Simulation summary

As measured, Ga2Mn2S5 (P-3m1) has a band gap of 1.58 eV (powder, diffuse reflectance). According to DFT-HSE06, Ga2Mn2S5 in P-3m1, No. 164 (remark: not the ground state) has a computed widest gap near the Fermi level of 1.065 eV, a computed gap between filled and empty levels of 1.065 eV and a largest spin moment on one atom of 4.545 μB.
At the DFT-r2SCAN level, the (11-20) surface of In2Ti2N in R-3m, No. 166 (10.9 Å thick film) shows a computed band gap of 0.00 eV.
According to DFT-PBEsol, Sn6Fe6Ti in P6/mmm, No. 191 (remark: not the ground state) has a density of states within about 0.4 eV of the Fermi level of 0.861 states/eV per atom, a spin polarisation near the Fermi level of -22.47 % and a largest spin moment on one atom of 2.144 μB.
At the DFT-PBEsol level, a film, in (110) orientation, of PdPt8 (parent-cubic {100} orientation, with a thickness of about 12 Å) shows a computed band gap of 0.00 eV.
According to HSE06+D3, a nanosheet of CaO4Cl2 in Ccce, No. 68 (2-layer-thick film) has a computed band gap of 4.75 eV.
According to DFT-HSE06, SnNiMn in P63/mmc, No. 194 has a density of states within about 0.2 eV of the Fermi level of 0.273 states/eV per atom, a spin polarisation near the Fermi level of -4.39 % and a largest spin moment on one atom of 4.238 μB.
At the DFT-HSE06 level, the (110) surface of Zr5RuFe4 in P4/mmm (8.9 Å film) shows a density of states within about 0.2 eV of the Fermi level of 0.430 states/eV per atom, a spin polarisation near the Fermi level of -6.80 % and a largest spin moment on one atom of 2.725 μB.
According to MS-PBEl, the (001) surface of BaIrO5 in P-1 (13.2 Å film) has a density of states within about 0.2 eV of the Fermi level of 0.685 states/eV per atom.
According to r2SCAN+rVV10, a neutral aluminum-on-scandium antisite (6-fold site) in AlSc3O6 in C2/m, No. 12 (relative to the pure elements, supercell of 40 atoms) (remark: doubtful: it includes the strain energy of another functional's geometry) has a formation energy of 1.32 eV.
According to DFT-r2SCAN, AlHg2KS4 in I222, No. 23 has a lattice constant a of 6.452 Å, a lattice constant b of 7.591 Å and a lattice constant c of 8.540 Å.
At the DFT-PBEsol level, a neutral vacancy on the copper sublattice (site 1 of 2) in Cu4Pt7 in P-1, No. 2 (simulation box of 33 atoms) shows a density of states within about 0.4 eV of the Fermi level of 0.940 states/eV per atom.
According to DFT-PBEsol, carbon replacing nitrogen in Ga4NPAs2 in Pmm2, No. 25 (1 in every 4 substituted) has a density of states within about 0.4 eV of the Fermi level of 0.183 states/eV per atom.